First-principles data

Compound	Space group	Case	lab value	Functional	Result
Ge1 Hg2 Se4	I4̄	-	volume = 25.93 Å³/atom (diffraction)	r2SCAN+rVV10	mean atomic volume 26 Å3/atom
O6 Pb3 Ti1	Cmc2₁	-	-	r2SCAN+rVV10	ρ_calc 8.36 g/cm^3; energy relative to competing phases 113 meV per atom; atomization energy per atom 4.90 eV per atom
Al2 Mg1 Sc1	P4/mmm	-	-	r²SCAN	average formation energy E_f for a vacancy set 1.76 eV
Ho5 Tl4(101̄1) surface	P6₃/mcm	-	-	GGA-PBEsol	γ_surf 1.1 J/m2
Cr7 O48 Sb8 Sr16 Ti1	I4/m	-	-	r2SCAN+U	mean atomic volume 12 Å3/atom
hcp yttrium	P6₃/mmc	-	density = 4475 kg/m³ (hexagonal), cohesive energy = 424.7 kJ/mol (sublimation enthalpy at 298 K)	r²SCAN	ρ_calc 4.38 g/cm^3; energy relative to competing phases 0 meV per atom; atomization energy per atom 4.12 eV per atom; Fermi-level density of states 0.86 per eV per atom
Cd5Te4S	R3m	-	-	the study of doping limits (r2SCAN, against HSE06's band edges)	upper limit of the Fermi level under n-type doping, measured down from the CBM -0.62 eV; p-type doping limit relative to the valence band maximum -0.19 eV; min(n-type doping limit below CBM, p-type doping limit above VBM) -0.62 eV
KGe2N3	Cmc21	gap: HSE06	-	the Bethe-Salpeter equation (on r2SCAN's bands)	S_1 exciton binding energy (BSE) 0.160 eV; energy of the first non-dark singlet exciton relative to the lowest singlet 160 meV
Rh2 Th5	C2/c	-	-	r²SCAN	net magnetic moment μ 0.0 μB/atom
Ga2 O6 Sr3	I4/mmm	-	-	HSE	calculated band gap 2.9 eV
TiSnO4	Cmmm	-	-	r²SCAN	formation energy of a surface O vacancy 2.62 eV
Bi4 Cu3 K1 O32 W8	P1̄	-	-	HSE	formation energy -1.8 eV per atom